Calculated properties

HfTi2Pt9 in P-3m1 by MACE-MPA-0 (machine-learned potential) → formation energy from the elements -0.93 eV atom⁻¹
Fe2GaC in C2/m by PBEsol (remark: not the ground state; doubtful: it relaxed to a cell whose proportions differ from the given one's by over 8%) → volume 10.3 Å³ per atom
W2Se3Te in No. 156, ε_biax = -1.5% in the (0001) plane by optB88-vdW → volume 22.3 Å³ per atom
Mg2SnTe3 in Immm by PBEsol → D_calc 5.475 g cm⁻³, average distance from each atom to its closest neighbor 2.975 Å, unit-cell edge length a 4.277 Å, b lattice parameter 6.101 Å, cell length c 12.79 Å, mean bond length between the Mg site and its 6 nearest neighbours 3.000 Å
reidite (ZrSiO4) in No. 88, ε_biax = +2.4% in the (001) plane by LDA (remark: without LO-TO splitting) → highest optical phonon frequency at Γ 843 1/cm; vs lab value: unstrained ZrSiO4 (I41/a): highest zone-centre phonon 887 cm⁻¹ (298 K, Raman)
Nb2S3O in No. 6 by HSE06+D3(BJ) → formation energy from the elements -1.50 eV atom⁻¹
In6As5N in No. 157 by MACE-MPA-0 (machine-learned potential) → formation energy from the elements -0.17 eV atom⁻¹
LaRhIn5 in P4/mmm by r2SCAN → formation energy from the elements -0.58 eV atom⁻¹